[rVV10] Kr (krypton) (space group Im-3m), at 2 GPa: cell volume per atom = 35.2 Å³/atom
[DFT (PBEsol)] Y4PdAu2Zn (space group R-3m), +1% uniaxial strain along [11-20]: cell volume per atom = 21.9 Å³/atom
[MACE-MPA-0 (machine-learned potential)] B13O2 (space group R-3m) (remark: doubtful: it relaxed to a cell whose proportions differ from the given one's by over 8%): cell volume per atom = 7.3 Å³/atom
[PET-MAD-S 1.6 (machine-learned potential)] LuAgO2 (space group P63/mmc): cell volume per atom = 15.6 Å³/atom
[rVV10] C4H12F4O2Se2Sn2 (space group P-1), at 8 GPa: cell volume per atom = 9.2 Å³/atom
[MACE-MPA-0 (machine-learned potential)] cubic zirconia: cell volume per atom = 11.4 Å³/atom [lab value: volume = 10.99 Å³/atom (diffraction)]
[MS-PBEl] LiCo3C (space group Pm-3m) (remark: doubtful): cell volume per atom = 10.7 Å³/atom
[DFT (PBEsol)] Sr2ZrHfO6 (space group C2/m): cell volume per atom = 13.6 Å³/atom